Simulation summary

crystal	space group	case	measured	method	remark	result
AgSbSe2	P4/mmm, tetragonal	uniaxially strained by +1.5% along [110]	-	PBE	-	density of states N(E) averaged over approximately E_F ± 0.2 eV 0.284 states/eV per atom; average electron speed at the Fermi level 4.171 10⁵ m/s
rutile O2Ti	P42/mnm, tetragonal	biaxially strained by -1.2% in the (110) plane	-	rigid-ion Morse (force field)	-	E(ε) − E(0) 5.064 meV atom⁻¹; direction-averaged in-plane stress σ_ip (positive for tension) -6.602 GPa
C3Ge2Pb5	P3m1, trigonal	pressure: 1.5 GPa	-	MACE-MPA-0 (machine-learned potential)	-	V/N 23 A^3/atom
Ba4Zn2AsPBi2	Cm	-1.5% biaxial strain in the (001) plane	-	PBE+D3(BJ)	-	theoretical energy gap 0.3 eV
NaTl-type CdLi	-	-	-	PBE	without LO-TO splitting	ω_max(Γ) 335 1/cm
Hf3N4Ti	Pm-3m, cubic	uniaxially strained by +1% along [111]	-	r2SCAN	-	V/N 11 A^3/atom
SbSe5Ta	I4mm, tetragonal	-	-	PBEsol	-	density of states N(E) averaged over approximately E_F ± 0.2 eV 0.433 states/eV per atom
Ge4NiPd2Pt	Pm, monoclinic	biaxially strained by +3% in the (100) plane, cell otherwise fixed	-	PBEsol	-	mean nearest-neighbour (NN) spacing 2.467 Å; shortest Ni–X distance (X in the first shell) 2.430 Å; maximum distance from Ni to its first-shell neighbors 2.592 Å
alpha-O5SV	-	FM spin arrangement	O5SV (P4/n): volume 11.48 Å³/atom (diffraction)	PBEsol	-	V/N 11 A^3/atom
Ag2Ba3	R-3, rhombohedral	uniaxially strained by -1% along [11-20]	-	PBEsol	-	V/N 39 A^3/atom
Sc2InYN4	P2/m	-	-	WC	-	orientationally averaged effective hole mass (harmonic average) 0.405 m₀
rock-salt AgBr	Fm-3m	-	volume 24.07 Å³/atom (diffraction)	PET-OMAD-S (machine-learned potential)	-	V/N 23 A^3/atom
BaO3Sn	R-3c, rhombohedral	-	-	PBEsol	-	structural energy difference relative to the Imma form 0.06 meV atom⁻¹
K3O8Ta	I-42m, tetragonal	biaxially strained by +0.8% in the (001) plane	-	PBEsol	-	orientationally averaged effective hole mass (harmonic average) 3.718 m₀; E(ε) − E(0) 0.393 meV atom⁻¹; direction-averaged in-plane stress σ_ip (positive for tension) 0.766 GPa
Li8SnO6	R-3	-	a = 5.464, c = 15.267 Å (diffraction)	PBEsol	-	a 5.457 Å; unit cell dimension c 15.28 Å; crystallographic density D_x 3.418 g/cm3; mean nearest-neighbour (NN) spacing 1.923 Å
AgO2	Cmcm, orthorhombic	-	-	vdW-DF	-	V/N 13 A^3/atom